Calculations on La6MoO12 (R-3) with r2SCAN meta-GGA yield a volume of 16.0 Å³ per atom.
Calculations on LiZnPO4·H2O (Pna2_1) with HSE06 hybrid DFT yield a theoretical band gap of 6.22 eV.
Calculations on CaIrF6 (R-3) with derived from the RPA on formation and cohesion (on r2SCAN's orbitals) yield a formation energy per F atom by the RPA of -3.28 eV.
Calculations on alpha-Al2O3 (R-3c) with r2SCAN+rVV10 yield a volume of 8.5 Å³ per atom. Measurements on it find a volume of 8.50 Å³/atom (diffraction).